Simulation summary

Experiment gives MgO (Fm-3m) a refractive index of 1.74 (mean index). According to r2SCAN with independent particles and G0W0's gap, at long wavelengths, MgO (r²SCAN-relaxed geometry) has a refractive index of 1.63 and a birefringence of 0.000. According to rVV10, FeB-type PtY has a volume of 22.8 Å³ per atom. Experiment gives ScPrO3 (Pnma) a volume of 13.01 Å³/atom (298 K, diffraction). At the BLYP level, ScPrO3 [Pnma] shows a volume of 13.8 Å³ per atom. According to r2SCAN+rVV10, zincblende BSb has a formation energy of 0.30 eV per atom. Measurements on WAg2O4 (phase not stated) find a formation enthalpy of -965.71 kJ/mol. According to PBE+D3, γ-WAg2O4 (remark: D3 may have made this false) has a formation energy of -1.22 eV per atom. At the vdW-DF-cx level, cubic PbCsCl3 [Pm-3m] shows a formation energy of -1.65 eV per atom. In experiments on Cu3Ba4Ge20 (Pm-3n), a = 10.676 Å (diffraction). According to r²SCAN, type-I clathrate Cu3Ba4Ge20 has a lattice constant a of 10.687 Å. Measurements on CrSi2 (P6222) find a = 4.432, c = 6.365 Å (polycrystal, X-ray diffraction). According to RPBE, C40 CrSi2 has a lattice constant a of 4.431 Å and a lattice constant c of 6.397 Å.